Simulation summary

YFeSbO6 [C2] by hybrid DFT (HSE06) → calculated smallest direct gap 2.28 eV
Ti2NbO6 (titanium niobium oxide) [No. 162] by DFT (r2SCAN) → v_F (rms) 1.56 10⁵ m/s, a-axis plasma frequency 1.43 eV, unscreened plasma frequency along b 1.43 eV, plasma energy along the c direction 2.31 eV
URuSb2 [P4/nmm] by DFT (r2SCAN) → modulus of rigidity (G) 57 GPa, Young's modulus E 139 GPa
Bi2ScS4Cl [No. 12] by r²SCAN+rVV10 → magnetic moment 0.0 μB/atom
Sr10MnRu4O20 (strontium manganese ruthenium oxide) [No. 139] by DFT (r2SCAN) (remark: the magnetic order is undecided) → largest atom-resolved magnetic moment 2.70 μB, spontaneous magnetization 0.00 T, absolute spin polarisation at the Fermi level 0.00 %, magnetic energy difference ΔE = E_other − E_FM (lowest-energy other order) -1 meV per magnetic atom
Li-Cu-Ga compound Li2Cu7Ga3 [No. 139] by DFT (r2SCAN) → phonon-limited resistivity at room temperature along the most conductive direction (r2SCAN) 6.42 μΩ·cm, ρ_max/ρ_min over crystal directions in r2SCAN 1.35, electrical resistivity due to phonon scattering at 77 K, calculated with Ziman's formula and the r2SCAN functional 1.30 μΩ·cm, temperature coefficient of the phonon-limited resistivity at room temperature in r2SCAN 0.356 % per K, Drude relaxation time at room temperature (r2SCAN) 10.9 fs, Drude plasma frequency calculated with r2SCAN 7.98 eV
Zr4Co4Ge7 [I4/mmm] by DFT-PBEsol → bulk elastic modulus 172 GPa
zinc-blende MgO by hybrid DFT (HSE06) → calculated band gap 5.3 eV; vs expt.: MgO (Fm-3m): band gap 7.8 eV